| Compound | Symmetry | Case | Theory | Result | experiment |
|---|---|---|---|---|---|
| SnSe2 | Ibam | +0.5% uniaxial strain along [100] | r2SCAN+D3(BJ) | cell volume per atom 32.9 Å^3/atom | unstrained SnSe2 (P-3m1): volume 25.73 Å³/atom (diffraction) |
| Pb₄SSeTe₂ | Pm, No. 6 | - | HSE06@PBE | theoretical bandgap energy 0.82 eV | - |